We ran hybrid DFT (HSE06) on MgO [P42/mnm] and found that its theoretical energy gap is 5.12 eV. In experiments on MgO (Fm-3m), the band gap is 7.7 eV (approximate).

We ran DFT (PBEsol) on NiPd₂Sc₃ [#123] (under uniaxial strain of -2% in the [110] direction) (remark: without LO-TO splitting) and found that its highest-frequency Γ mode without LO–TO splitting is 246 1/cm.

When LiGaSTe [Cc] is calculated with DFT (PBEsol), the Debye temperature derived from elastic moduli is 231.2 K.

We ran LDA (VWN) on WTaAs₂ [#44] (in the unit cell of TaNbAs₂) and found that its theoretical energy gap is 0.00 eV.

We ran DFT (r2SCAN) on Ag8Al [I4/mmm] (+1.5% biaxial strain in the (110) plane) and found that its lowest Γ-point phonon frequency excluding acoustic modes (imaginary reported as negative) is 73.30 1/cm.

When Ti₅S₄ [#87] is calculated with r2SCAN+rVV10, the formation enthalpy is -1.51 eV atom⁻¹.

We ran DFT (PBEsol) on HfCu₂BaS₄ [#23] (under uniaxial strain of -2.4% in the [100] direction) and found that its lowest Γ-point phonon frequency excluding acoustic modes (imaginary reported as negative) is -33.35 1/cm, its mean electronic dielectric constant ε∞ is 7.328 and its directionally averaged long-wavelength refractive index is 2.707.

We ran DFT (PBEsol) on Au₄AgBa₂As₃ [#115] and found that its lowest Γ-point phonon frequency excluding acoustic modes (imaginary reported as negative) is -26.18 1/cm.

When CsO3Cl [R3m] is calculated with DFT (PBEsol) (remark: without LO-TO splitting), the highest-frequency Γ mode without LO–TO splitting is 899 1/cm.

We ran TPSS on CsCl-type CuTi and found that its cell volume per atom is 14.2 Å³/atom. Experimentally, CuTi (P4/mmm) has a volume of 14.08 Å³/atom (diffraction).

We ran MACE-MPA-0 (machine-learned potential) on Pb₄Ge₃Sn [#8] (remark: doubtful: it relaxed to a cell whose proportions differ from the given one's by over 8%) and found that its lowest Γ-point phonon frequency excluding acoustic modes (imaginary reported as negative) is 13.93 1/cm.

When HfNbCSn [#186] is calculated with DFT (PBEsol) (remark: without LO-TO splitting), the highest-frequency Γ mode without LO–TO splitting is 621 1/cm.

We ran DFT (r2SCAN) on NbRuCo2 [P4/mmm] and found that its bulk modulus B is 266 GPa.

When AlCuRuIr [#216] is calculated with WC, the mean density of states in a window of roughly ±0.2 eV centred on EF is 1.161 states/eV per atom and the average Fermi velocity is 3.361 10⁵ m/s.

We ran MS0 on Pt3Au2 [P-3m1] and found that its cell volume per atom is 15.5 Å³/atom.

We ran DFT (PBEsol) on CuMgSi [#129] (remark: without LO-TO splitting) and found that its highest-frequency Γ mode without LO–TO splitting is 330 1/cm.